We ran derived from AMSET without the carriers' screening of phonons (r2SCAN's bands fitted to HSE06's, with spin-orbit coupling), and from the phonons' Boltzmann equation (r2SCAN+rVV10) on cubic CuLi2Sb (F-43m) and found that its peak figure of merit with electrons at 600 K for the lattice scaled from 300 K is 0.57.
When the (100) surface of NaLiZn3O4 (Cm) is calculated with r²SCAN (remark: may be polar), the surface energy is 0.95 J/m2.
We ran HSE on orthorhombic CdMgO2 (Pna21) and found that its calculated band gap is 2.89 eV.
When tetragonal NiNdSb2 (P4/nmm) is calculated with r²SCAN, the energy of formation is -0.81 eV/atom.
We ran HSE on tetragonal TiBa3O5 (I4/mcm) and found that its calculated least direct gap is 4.17 eV and its calculated band gap with spin-orbit coupling is 4.14 eV.
When rhombohedral Ba3SeO6 (R-3) is calculated with r²SCAN, the density is 6.15 g/cm³, the energy above competing phases is 2 meV/atom and the cohesive energy is 4.79 eV/atom.
We ran r2SCAN+rVV10 on tetragonal ZnNa2SiTe4 (I-42m) and found that its volume is 27.9 Å³/atom.
We ran r²SCAN on an orthorhombic Al2ZnAu2(013) slab (Pmmn) and found that its work function is 4.29 eV.
When BiTi8O7 (Cmmm) is calculated with r²SCAN, the density is 5.89 g/cm³, the energy above competing phases is 28 meV/atom, the cohesive energy is 6.18 eV/atom and the states at Fermi level is 0.43 per eV per atom.
When rhombohedral SnBi2S4 (R-3m) is calculated with rev-vdW-DF2, the density is 6.13 g/cm³ and the energy above competing phases is 23 meV/atom.
When cubic Zr3ScN (Pm-3m) is calculated with GGA-PBEsol, the volume is 18.4 Å³/atom.
When LaGe (Pnma) is calculated with GGA-PBEsol, the net moment is 0.00 μB/atom.
We ran Meep, on r2SCAN+rVV10 on La3AlO (Pm-3m) and found that its wire-grid extinction ratio at 193 nm is 9.5 dB and its wire-grid transmittance at 193 nm is 24 %.
We ran HSE on trigonal Bi2Mn2Ca (P-3m1) and found that its calculated band gap is 0.93 eV.
When cubic Ni6FeTi (Fm-3m) is calculated with r²SCAN, the energy of formation is -0.25 eV/atom.
When tetragonal RhSc4 (I4/m) is calculated with r2SCAN+rVV10, the width of the hyperbolic range of photon energy is 0.00 eV, the chroma C* is 4, the lightness L* is 74, the redness a* is 3, the yellowness b* is 3 and the least plasma energy over polarisations is 1.92 eV.
We ran r²SCAN on černýite (SnCdCu2S4) and found that its volume is 21.2 Å³/atom.
We ran r2SCAN+rVV10 on monoclinic Sb2As3Se9 (P21/c) and found that its bulk modulus is 14 GPa.
We ran r²SCAN on a cubic CdCa3Te4(211) slab (P-43m) and found that its surface energy is 0.43 J/m2.
When monoclinic BeGeSbP (Cc) is calculated with r²SCAN, the shear modulus is 54 GPa and the Young's modulus is 130 GPa.
When orthorhombic SiSe (Pnma) is calculated with optB86b-vdW, the net moment is 0.00 μB/atom.
When monoclinic NbCuTe2 (P21/m) is calculated with r²SCAN, the shear modulus is 40 GPa and the Young's modulus is 101 GPa.
When Rb3TbI6 (C2) is calculated with HSE (remark: 4f levels left out), the calculated band gap is 4.60 eV.
We ran isotropic Eliashberg theory in r2SCAN on monoclinic Sc2NaS3 (C2/m) (spin-orbit: if heavy) and found that its superconducting temperature by isotropic Eliashberg theory is 0.0 K.
We ran G0W0@r2SCAN, before the exciton on Sr2AgTaO6 (P21/m) and found that its calculated band gap by G0W0, before the exciton is 1.34 eV.
When orthorhombic ScGdO3 (Pnma) (temperature: 300) is calculated with Boltzmann equation in the hybrid HSE06 (remark: without scattering by spins), the mean lattice thermal conductivity at 300 K by the Boltzmann equation in HSE06 is 3.71 W/(m K), the lattice thermal conductivity in its worst direction at 300 K by the Boltzmann equation in HSE06 is 3.43 W/(m K) and the ratio of the best direction's lattice thermal conductivity to the worst's at 300 K by the Boltzmann equation in HSE06 is 1.19. Experiment gives it a thermal conductivity of 3.5 W/(m K) (350 K, 3-omega).
When BaCu2O2 (I41/amd) is calculated with HSE (remark: with a line 93% as strong at 557 cm⁻¹), the frequency of the strongest infrared line in HSE06 is 607 cm⁻¹.
When cubic GaOs (Pm-3m) is calculated with r²SCAN, the energy of formation is 0.08 eV/atom.
When a defect chalcopyrite In2CdTe4(103) slab is calculated with r²SCAN, the surface energy is 0.39 J/m2.
We ran r2SCAN+U on rhombohedral VCrO3 (R3c) and found that its energy of formation is -2.44 eV/atom.
We ran r2SCAN, Reuss's bound at 300 K on Y2ReC2 (Pnma) and found that its Reuss bulk modulus at 300 K by r2SCAN is 124.1 GPa.
When a monoclinic Mo4Nb(510) slab (C2/m) is calculated with r²SCAN, the work function is 4.48 eV.